DFT results

Compound & Space group & Case & Method & Remark & Result & observed \\
\hline
orthorhombic Ge2 La3 Ni2 & #71 & - & HSE & - & lowest zone-center optical phonon frequency (negative if imaginary) 47.95 1/cm & - \\
C18H8N4O2 & C2/m & at 2 GPa & HSE06+D3 & - & a 10.12 Å; cell parameter along the b axis 15.71 Å; cell length c 3.617 Å; ρ 1.809 g/cc; average nearest-neighbor distance 1.198 Å; shortest O–neighbor distance in the first coordination shell 1.227 Å & C18H8N4O2 (C2/m): a = 10.591, b = 16.035, c = 3.802 Å (296 K, X-ray diffraction, on the paper's own axes) \\
tetragonal Cs2 F5 Nb1 O1 Rb1 & #107 & +2% biaxial strain in the (100) plane & r²SCAN & - & atomic volume 21.2 Å^3/atom & - \\
monoclinic C3H5ClN2S & #14 & - & OFR2 & - & calculated Eg (direct) 4.150 eV & - \\
rhombohedral H6 Rh1 Y1 & #166 & - & TASK & - & calculated Eg (direct) 2.799 eV & - \\
orthorhombic Ge1 O4 W1 & #52 & - & TASK & doubtful & direction-averaged hole mass mh (harmonic mean) 3.659 mₑ & - \\
hexagonal Si1 Sn1 & #186 & - & GGA-PBEsol & - & shear modulus (VRH average) 38.38 GPa; E_VRH 95.43 GPa; single-crystal elastic constant C11 118.2 GPa; single-crystal elastic constant C12 38.87 GPa; single-crystal elastic constant C13 28.04 GPa & - \\
orthorhombic Hg2 Mg1 Te4 Zn1 & #25 & -1% uniaxial strain along [001] & B3LYP & - & calculated Eg (direct) 1.414 eV & - \\
Na2LaYSe4 & P2/m & - & r2SCAN-L & - & direction-averaged hole mass mh (harmonic mean) 0.619 mₑ & - \\
tetragonal Al1 Cr1 Mn1 & #107 & - & MACE-MPA-0 (machine-learned potential) & - & formation energy per atom -0.24 eV per atom & - \\
tetragonal Ag1 N1 O1 Zr1 & #123 & at 10 GPa & HSEsol & - & calculated bandgap energy 0.00 eV & - \\
L10 NiFe & #123 & +4.5% shear strain between [001] and [110] & LDA & - & density of states N(E) averaged over approximately EF ± 0.2 eV 0.754 states/eV per atom; Fermi velocity averaged over the Fermi surface 3.885 10⁵ m/s; degree of spin polarisation around EF -11.83 %; max. atomic spin moment ms 2.391 μ_B & unstrained NiFe (alloy, Fm-3m): ordered moment = 2.6 μB (for Fe, neutron diffuse scattering) \\
tetragonal Fe6 Si1 Sn1 & #123 & spins ferromagnetic & GGA-PBEsol & - & density of states N(E) averaged over approximately EF ± 0.2 eV 0.792 states/eV per atom; degree of spin polarisation around EF -28.24 %; max. atomic spin moment ms 2.612 μ_B & - \\
hexagonal B1 F15 O3 Te3 & #176 & +1.5% biaxial strain in the (0001) plane & rVV10 & - & effective mass of electrons 1.20 mₑ & - \\
orthorhombic Br2 I2 Ti1 & #65 & +3.6% shear strain between [001] and [100] & rev-vdW-DF2 & - & total energy per atom referenced to zero strain 0.851 meV per atom; shear stress τ 0.236 GPa & - \\
monoclinic C2H9N11O8 & #15 & - & r2SCAN+rVV10 & - & direction-averaged hole mass mh (harmonic mean) 6.384 mₑ & - \\
monoclinic O5 Ti1 W1 & #8 & - & r²SCAN & - & effective mass of electrons 0.74 mₑ & - \\
orthorhombic Cu1 Fe1 Nb3 & #69 & -2.25% biaxial strain in the (001) plane & r²SCAN & - & density of states N(E) averaged over approximately EF ± 0.2 eV 1.082 states/eV per atom; total energy per atom referenced to zero strain 8.820 meV per atom; mean in-plane stress σ∥ (positive = tensile) -3.669 GPa & - \\
trigonal Be5 Cd3 S4 Se4 & #156 & at 16 GPa & r²SCAN & - & calculated bandgap energy 0.80 eV & - \\
orthorhombic Co2 Ni4 Pd1 Pt1 & #47 & +0.5% uniaxial strain along [100] & MS-PBEl & doubtful: the cells may be in different spin or electronic states, so their differences needn't come from the stated change & density of states N(E) averaged over approximately EF ± 0.2 eV 0.926 states/eV per atom; degree of spin polarisation around EF -69.38 %; max. atomic spin moment ms 2.040 μ_B & - \\
orthorhombic Al2 Mn3 Si1 & #65 & - & r²SCAN & - & formation energy per atom -0.31 eV per atom & - \\
cubic Hg4 N12 P6 S1 & #217 & - & PET-OMat-S (machine-learned potential) & - & atomic volume 13.8 Å^3/atom & - \\
monoclinic Br1 Cl1 I4 Zr2 & #6 & at 1.5 GPa & LDA & - & calculated bandgap energy 0.00 eV & - \\
monoclinic Cd2 Sn1 Te5 Zn2 & #8 & Cm order with 53% unlike pairs & r²SCAN & - & effective mass of electrons 0.74 mₑ & - \\
hexagonal La1 Mg2 P3 Zn1 & #194 & - & HSEsol & - & calculated bandgap energy 1.08 eV & - \\
orthorhombic Br1 I1 Sn1 & #62 & on the lattice of SnClI & r2SCAN+rVV10 & - & calculated Eg (direct) 2.608 eV & - \\
rhombohedral Co4 Mn2 Pd1 & #160 & - & MACE-MPA-0 (machine-learned potential) & - & atomic volume 11.8 Å^3/atom & - \\
Mg4NiSTe4 & I-4 & - & rVV10+SOC & - & density of states N(E) averaged over approximately EF ± 0.2 eV 0.533 states/eV per atom; max. atomic spin moment ms 1.056 μ_B; magnitude of the largest atomic orbital magnetic moment 0.065 μ_B & - \\
hexagonal Co1 Fe1 Si1 & #194 & - & GGA-PBEsol & - & lowest zone-center optical phonon frequency (negative if imaginary) -95.56 1/cm & - \\
tetragonal Al3 Cu1 Ni1 Pt3 & #107 & -2% biaxial strain in the (100) plane & r²SCAN & - & density of states N(E) averaged over approximately EF ± 0.4 eV 0.412 states/eV per atom; total energy per atom referenced to zero strain 8.826 meV per atom; mean in-plane stress σ∥ (positive = tensile) -5.100 GPa & - \\
cubic Al1 Ba2 Nb1 O6 & #225 & -1% biaxial strain in the (111) plane & mBEEF & doubtful: the result may have an error that comes from the set-up or the analysis & effective mass of electrons 1.09 mₑ & - \\
CrTi5MoN7 & R3m & - & r²SCAN & - & density of states N(E) averaged over approximately EF ± 0.4 eV 0.423 states/eV per atom; degree of spin polarisation around EF 0.21 %; max. atomic spin moment ms 2.469 μ_B & - \\